Simulation summary

beta-copper aluminum dioxide, +3% biaxial strain in the (010) plane, other dimensions held by WC → me* 0.66 m_e
Ni3NbP2 (Pm, No. 6) by PBE → largest local spin magnetic moment μ_spin 0.000 μB
Nb2TiHfN4 (Pmm2, No. 25) by MACE-MPA-0 (machine-learned potential) → average volume per atom 10.7 Å^3/atom
AlMoTi (P3m1, No. 156) by PBE → mean density of states in a window of roughly ±0.2 eV centred on EF 0.757 states/eV per atom, mean Fermi velocity ⟨vF⟩ 3.116 10⁵ m/s
Mo2HfN3 (C2/m, No. 12), +0.8% biaxial strain in the (010) plane by PBEsol → unit-cell parameter a 12.59 Å, b-axis length 2.902 Å, c lattice constant 7.624 Å, crystal density 10.88 g/cm^3, ⟨dNN⟩ 2.182 Å, shortest center-to-vertex distance in the Mo coordination polyhedron 2.165 Å
wurtzite copper monochloride, +2% uniaxial strain along [1-100], other dimensions held by PBE → ⟨dNN⟩ 2.361 Å, shortest center-to-vertex distance in the Cu coordination polyhedron 2.361 Å, distance from copper to the furthest atom in its first coordination sphere 2.378 Å
L10 NiFe (P4/mmm), started as P4/mmm by PBE → average volume per atom 11.3 Å^3/atom; vs measured: volume 11.49 Å³/atom (diffraction)
TaLuS4 (P-4m2, No. 115) by PBE0 (remark: doubtful: the step to a band edge, which was taken from another method's bands, may not hold here) → calculated Eg^dir 1.348 eV
NbSTe (P-6m2, No. 187) by PBEsol → mean density of states in a window of roughly ±0.2 eV centred on EF 1.135 states/eV per atom
wurtzite AlN (P63mc), +1.5% biaxial strain in the (0001) plane by MEAM (force field) → strain energy per atom 4.944 meV atom⁻¹, average in-plane normal stress (+ tensile, − compressive) 4.766 GPa
B2 MgAg (Pm-3m), -0.75% biaxial strain in the (111) plane by SevenNet-0 (machine-learned potential) → strain energy per atom 0.680 meV atom⁻¹, average in-plane normal stress (+ tensile, − compressive) -0.788 GPa
hafnium zirconate (P-4m2, No. 115), +0.8% biaxial strain in the (001) plane by PBE → me* 0.86 m_e